DFT results

Calculations on NbNa3Se4 (P-43m) with HSE06 hybrid DFT yield a calculated band gap of 3.26 eV.
Calculations on BaKAs (P4/nmm) with DFT (PBE) yield a formation energy of -0.72 eV per atom.
Calculations on BeBiI4 (P422) with HSE06 hybrid DFT yield a calculated band gap of 1.19 eV.
Calculations on KBCl4 (I41/a) with DFT (PBE) yield a calculated least direct gap of 5.18 eV.
Calculations on Pt5P2 (C2/c) (NSP calculation) with DFT (PBE) yield a density of 14.95 g/cm³, a cohesive energy of 5.27 eV/atom and a states at Fermi level of 0.32 per eV per atom.
With an independent-particle absorption spectrum (r2SCAN+U, shifted to HSE06's gap), we obtain for FeCoLiO3 (C2/m) (gap: HSE06, wavelength: 589, thickness: 500) a calculated height of the onset of absorption above the band gap of 0.61 eV, a spread of the onset of absorption between polarisations of 0.10 eV, an absorption coefficient at 589 nm of 0.00 per μm, a limiting solar efficiency of a film 500 nm thick of 2.6 %, a refractive index at 589 nm of 2.31 and a birefringence at 589 nm of 0.104.
Calculations on MnNaTe2 (Pc) with r2SCAN+rVV10 yield a density of 4.60 g/cm³, a cohesive energy of 2.96 eV/atom and a states at Fermi level of 0.17 per eV per atom. Experiment gives MnNaTe2 (P3m1) a density of 4.068 g/cm³ (single crystal, X-ray density, single-crystal X-ray diffraction).
Calculations on Ti2O3F (Amm2) (double counting: fixed, kelvin: 600) with PBEsol+DMFT at 600 K with a fixed double counting yield a magnetic ions' share of the states at the poorer edge of the gap by DMFT, taken as 0 if there is no gap or a wide band sets it of 0.0 %.
With r2SCAN meta-GGA, we obtain for MoZr4Si3 (I4/mcm) a formation energy of -0.81 eV per atom.
Calculations on AlDyGe (Cmcm) with DFT (PBE) (remark: 4f moments left out) yield a magnetic moment of 0.00 μB per atom.
Calculations on RbHoS2O8 (P-3m1) with r2SCAN meta-GGA yield a volume of 17.1 Å³ per atom.
Calculations on Na2BeCoO4 (Pc) with r2SCAN meta-GGA yield a formation energy of -1.79 eV per atom.
Calculations on Ga2Pd7 (P-1) with DFT (PBE) yield a bulk modulus of 156 GPa.
Calculations on TlMgLu (30-31) (P-62m) with r2SCAN meta-GGA yield a surface energy of 1.17 J/m².
With r2SCAN meta-GGA, we obtain for PtNbTi2 (Ama2) a formation energy of -0.65 eV per atom.
Calculations on LiSiBO4 (R3) with r2SCAN meta-GGA yield a volume of 9.2 Å³ per atom. Experiment gives LiSiBO4 (I-4) a volume of 9.29 Å³/atom (diffraction).